{"formula": "GeC", "case": "sheet, two layers, parallel, C over C", "xc": "rev-vdW-DF2", "ionisation energy [eV]": 4.86}
{"formula": "Th2Sn3Bi3", "sg": "R-3m", "case": "1 + 1 superlattice", "xc": "PET-OMat-S (machine-learned potential)", "enthalpy of formation [eV atom⁻¹]": -0.36}
{"formula": "VS2", "case": "2D form, 2L, θ = 180°, S atop S", "xc": "PBE+D3(BJ)", "density of states within about 0.2 eV of the Fermi energy [states/eV per atom]": 0.698, "adhesion energy between the two layers [J m-2]": 0.397}
{"formula": "ZrNBr", "case": "2D form", "xc": "PBE+D3(BJ)", "enthalpy of formation [eV atom⁻¹]": -1.81}
{"formula": "HfZrTi2O8", "sg": "P21", "case": "2 + 2 superlattice", "xc": "PBEsol", "calculated VBM–CBM gap [eV]": 2.75}
{"formula": "orthorhombic ordered Li2InSb0.5As0.5", "sg": "Pmma", "case": "m/n superlattice, m = 2, n = 2", "xc": "PBEsol", "enthalpy of formation [eV atom⁻¹]": -0.36}
{"formula": "trigonal ordered SnSTe0.5Se0.5", "sg": "P3m1", "case": "m/n superlattice, m = 1, n = 1", "xc": "r2SCAN+D3(BJ)", "remark": "doubtful: it includes the strain energy of another functional's geometry", "enthalpy of formation [eV atom⁻¹]": -0.37}
{"formula": "A15 Nb3Ir", "xc": "PET-MAD-S 1.6 (machine-learned potential)", "average volume per atom [Å^3/atom]": 17.1, "lab value": "volume = 16.89 Å³/atom (diffraction)"}
{"formula": "orthorhombic Ti2Ta2CN", "sg": "Cmm2", "case": "m/n superlattice, m = 2, n = 2", "xc": "PBE", "mass density [g/cm³]": 10.06, "average nearest-neighbor distance [angstrom]": 2.109, "a [angstrom]": 7.069, "b [angstrom]": 7.260, "cell length c [angstrom]": 6.222, "avg. distance from N to its 6 NNs [angstrom]": 2.124}
{"formula": "monoclinic ordered Zn0.25Cd0.25Hg0.5S", "sg": "Pm", "case": "m/n superlattice, m = 1, n = 1", "xc": "Stillinger-Weber (force field)", "average volume per atom [Å^3/atom]": 23.6}
{"formula": "trigonal AgAlTe2", "sg": "P3m1", "xc": "PBEsol", "enthalpy of formation [eV atom⁻¹]": -0.18}
{"formula": "tetragonal ordered Mg0.5Zn0.25Cd0.25Te", "sg": "P-4m2", "case": "m/n superlattice, m = 1, n = 1", "xc": "PBEsol", "hole effective mass m_h* harmonically averaged over directions [m0]": 0.277, "G_Hill [GPa]": 14.31, "aggregate Young's modulus Y (VRH) [GPa]": 38.42, "C11 [GPa]": 64.36, "C12 [GPa]": 22.64, "C13 [GPa]": 34.63}
{"formula": "Pb2HfZrO6", "sg": "P4mm", "case": "2 + 2 superlattice", "xc": "WC", "hole effective mass m_h* harmonically averaged over directions [m0]": 0.586}
{"formula": "NiRuGeSi", "sg": "P1", "case": "2 + 2 superlattice", "xc": "MACE-MPA-0 (machine-learned potential)", "average volume per atom [Å^3/atom]": 12.9}
{"formula": "orthorhombic RbCuS2", "sg": "Cmcm", "xc": "PBEsol", "average volume per atom [Å^3/atom]": 31.2}
{"formula": "WTe2", "case": "sheet, two layers, turned 180°, Te over W", "xc": "rev-vdW-DF2", "a [angstrom]": 3.537, "average nearest-neighbor distance [angstrom]": 2.733, "vertical distance between the top and bottom atoms [angstrom]": 10.74, "interlayer separation d (center to center) [angstrom]": 7.106}
{"formula": "α-WSi2", "xc": "PBEsol", "enthalpy of formation [eV atom⁻¹]": -0.45, "lab value": "formation enthalpy = -22.4 kcal/mol (tetragonal)"}
{"formula": "CoNiAg2Cu4", "sg": "P4/mmm", "case": "1 + 1 superlattice", "xc": "RPBE", "remark": "not the ground state", "total magnetic moment per atom [Bohr magnetons per atom]": 0.20}
{"formula": "ordered In0.5Ga0.5S", "case": "2D form", "xc": "r2SCAN+D4", "remark": "doubtful", "E_vac − E_CBM [eV]": 4.36}
{"formula": "hexagonal SrMnO3", "sg": "P6_3/mmc", "xc": "PBE", "enthalpy of formation [eV atom⁻¹]": -2.24}
{"formula": "orthorhombic FeCoNi", "sg": "Pmc2_1", "case": "m/n superlattice, m = 2, n = 2", "xc": "PBE", "average volume per atom [Å^3/atom]": 11.1}
{"formula": "Bi2Se2Te", "case": "2D form, two monolayers stacked with a 180° twist, selenium above bismuth", "xc": "LAK", "ionisation energy [eV]": 5.75}
{"formula": "BiSbSTe2", "case": "2D form, 2L, θ = 180°, Te atop Te", "xc": "HSE06", "calculated VBM–CBM gap [eV]": 1.00}
{"formula": "trigonal RbAu3PI", "sg": "P3m1", "xc": "PBEsol", "enthalpy of formation [eV atom⁻¹]": -0.26}
{"formula": "trigonal ZrTiNbN3", "sg": "P3m1", "xc": "PBEsol", "enthalpy of formation [eV atom⁻¹]": -1.66}
{"formula": "orthorhombic ordered Zr0.5Ti0.5Ge", "sg": "Amm2", "xc": "PET-MAD-S 1.6 (machine-learned potential)", "enthalpy of formation [eV atom⁻¹]": -0.53}
{"formula": "A15 Nb3Sn", "sg": "Pm-3n", "xc": "MACE-MPA-0 (machine-learned potential)", "enthalpy of formation [eV atom⁻¹]": -0.20, "lab value": "NbSn0.3333 (alloy, Pm-3n): formation enthalpy = -21.59 kJ/mol, or -0.1678 eV/atom (298 K, Knudsen effusion mass spectrometry at high temperature)"}
{"formula": "trigonal Cd2PCl", "sg": "P3m1", "xc": "PBE", "enthalpy of formation [eV atom⁻¹]": -0.40}
{"formula": "trigonal LaYO3", "sg": "P3m1", "xc": "HSE06@PBE", "calculated VBM–CBM gap [eV]": 5.93}
{"formula": "tetragonal CsSnCl2Br", "sg": "P4/mmm", "xc": "MS2", "hole effective mass m_h* harmonically averaged over directions [m0]": 0.073}
{"formula": "orthorhombic Fe2NiB3", "sg": "Cmcm", "xc": "PBE", "total magnetic moment per atom [Bohr magnetons per atom]": 0.23}
{"formula": "YAlO3", "sg": "R-3c", "xc": "BLYP", "m_e* [m0]": 1.17}